Calculated properties

[GGA-PBEsol] vacancy-ordered double perovskite cesium hexaiodotellurate (remark: without LO-TO splitting): top optical phonon = 163 cm-1
[PET-OMAD-S (machine-learned potential)] rhombohedral MgGeN2 (magnesium germanium nitride) (No. 160) (remark: without LO-TO splitting): top optical phonon = 812 cm-1
[GGA-PBE] γ-MoC (P-6m2), at 5 GPa (remark: without LO-TO splitting): top optical phonon = 605 cm-1
[PET-OMat-S (machine-learned potential)] cubic Ge1 Na2 Zn1 (No. 216) (remark: without LO-TO splitting): top optical phonon = 201 cm-1
[GGA-PBEsol] NaGaTe2 (I-42d) (remark: without LO-TO splitting): top optical phonon = 213 cm-1
[GGA-PBEsol] zincblende indium(III) phosphide, +1% biaxial strain in the (111) plane (remark: without LO-TO splitting): top optical phonon = 292 cm-1; vs lab value: unstrained InP (zinc blende, F-43m): highest zone-centre phonon = 302 cm⁻¹ (confocal micro-Raman)
[r²SCAN] TiRuAl (I4mm) (remark: without LO-TO splitting): top optical phonon = 391 cm-1
[PET-OMAD-S (machine-learned potential)] Heusler LuPd2Sn (remark: without LO-TO splitting): top optical phonon = 131 cm-1
[GGA-PBEsol] rocksalt titanium monocarbide (No. 225), +0.8% biaxial strain in the (110) plane (remark: without LO-TO splitting): top optical phonon = 542 cm-1
[PBE+D3(BJ)] B2 MgAg (No. 221), +4.5% biaxial strain in the (001) plane (remark: doubtful: the k-mesh, or the interpolation on it, may be too coarse; without LO-TO splitting): top optical phonon = 203 cm-1
[PET-MAD-S 1.6 (machine-learned potential)] tetragonal C2 Si1 Ti1 (No. 115) (remark: without LO-TO splitting): top optical phonon = 749 cm-1
[LDA] trigonal Ga1 N2 Y1 (No. 156) (remark: without LO-TO splitting): top optical phonon = 646 cm-1
[GGA-PBEsol] TaRu2Al (P4/mmm) (remark: without LO-TO splitting): top optical phonon = 364 cm-1
[GGA-PBEsol] tetragonal Ag1 Ru3 (No. 123) (remark: without LO-TO splitting): top optical phonon = 207 cm-1
[WC] alpha-titanium (remark: without LO-TO splitting): top optical phonon = 193 cm-1
[GGA-PBE] tetragonal ordered AlAs0.5Sb0.5 (No. 115), -2% biaxial strain in the (001) plane (remark: without LO-TO splitting): top optical phonon = 363 cm-1